DFT results

SnSr4S5 (space group R-3m) was studied in HSE06 hybrid DFT, where its V/N equals 27.1 Å3/atom.
Within r2SCAN+SOC, AlAg2NaCl6 (space group R3) is found to have a formation energy from the elements of -1.37 eV atom⁻¹.
Within HSE06 hybrid DFT, Ag2MgGeS4 (space group I-4) is found to have a calculated Eg^dir of 2.462 eV.
PbSi5C6 (space group P31m) was studied in mBEEF, where its calculated band gap equals 2.46 eV.
SnCuScMg (space group F-43m) was studied in GGA-PBEsol, where its V/N equals 18.7 Å3/atom.
Mo5CrV4 (space group Amm2) was studied in GGA-PBEsol, where its polycrystalline longitudinal sound velocity equals 6.504 km s⁻¹, its vt (polycrystal) equals 3.249 km s⁻¹ and its elastic Debye temperature θD equals 451.5 K.
AgRb5SOTe (space group P4mm) was studied in GGA-PBEsol, where its calculated band gap equals 1.57 eV.
In4Cu2Fe (space group I4/mmm) was studied in r2SCAN meta-GGA (remark: not the ground state), where its net magnetic moment μ equals 0.29 μB/atom.
ZrSc2Ba3O9 (space group P-3m1) was studied in GGA-PBEsol, where its calculated band gap equals 0.00 eV.
Within OFR2, Ga5Mg (space group P-62m) is found to have a V/N of 18.0 Å3/atom.
PdRb2Cl4 (space group P4/mmm) was studied in AM05 (remark: doubtful), where its harmonic mean of the directional hole effective masses equals 5.046 m0.
Within GGA-PBEsol, Sn3Ge4 (space group R-3m) is found to have an elastic Debye temperature θD of 257.9 K.
Within r2SCAN meta-GGA, RhCr3 (space group Pm-3m) is found to have a V/N of 12.1 Å3/atom.
SnC (space group Imm2) was studied in GGA-PBEsol, where its calculated band gap equals 0.00 eV.
Hf2SnSb3 (space group P-4m2) (+0.75% biaxial strain in the (100) plane) was studied in N12, where its V/N equals 22.7 Å3/atom.
Within r2SCAN+D3(BJ)-ATM, LiO (space group P42/mnm) (at p = 12 GPa) (remark: without LO-TO splitting) is found to have a highest phonon wavenumber at q = 0 (without LO–TO splitting) of 895 1/cm. In experiments on LiO (P63/mmc) at ambient pressure, the highest zone-centre phonon is 790 cm⁻¹ (powder, Raman).
Within r2SCAN meta-GGA, CoPb2 (space group I4/mcm) is found to have a formation energy from the elements of 0.39 eV atom⁻¹.
Within GGA-PBEsol, Al2Y4O (space group I4/mmm) is found to have an elastic stiffness c44 of 15.68 GPa, a polycrystalline Poisson's ratio ν (Hill average) of 0.301, a polycrystalline longitudinal sound velocity of 5.170 km s⁻¹, a vt (polycrystal) of 2.757 km s⁻¹ and an elastic Debye temperature θD of 321.2 K.
Within GGA-PBEsol, AlRh2Mo (space group I4/mmm) is found to have a polycrystalline longitudinal sound velocity of 5.939 km s⁻¹, a vt (polycrystal) of 2.743 km s⁻¹ and an elastic Debye temperature θD of 381.6 K.
Mg2CuPd (space group P4/mmm) was studied in rMS-RPBEl (remark: doubtful), where its D(E) averaged from about 0.2 eV below to about 0.2 eV above EF equals 0.305 states/eV per atom and its mean Fermi speed equals 9.392 10⁵ m/s.
cubic Laves phase Co2Ti (biaxially strained by +2% in the (110) plane) was studied in GGA-PBEsol, where its wavenumber of the lowest-lying optical phonon at the Brillouin zone centre (negative if imaginary) equals -56.36 1/cm.
HfO2 (space group Pmn21) (shear strain of +1.12% between the [100] and [010] directions) was studied in DFT-LDA, where its calculated band gap equals 3.63 eV. In experiments on unstrained HfO2 (amorphous), the band gap is 5.7 eV (electron energy loss spectroscopy).
BiTlNa2Br6 (space group R3) was studied in r2SCAN meta-GGA, where its density equals 4.568 g/cm³, its ⟨dNN⟩ equals 2.931 Å, its a-axis length equals 7.568 Å, its cell length c equals 20.64 Å and its mean separation ⟨d⟩ between bromine and its 4 closest neighbors equals 3.046 Å.
Within r2SCAN+D3(BJ)-ATM, FrGaO2 (space group I-42d) (-3.6% biaxial strain in the (001) plane, other dimensions held) is found to have an E_strain of 29.80 meV/atom and a ⟨σ∥⟩ (tension positive) of -7.894 GPa.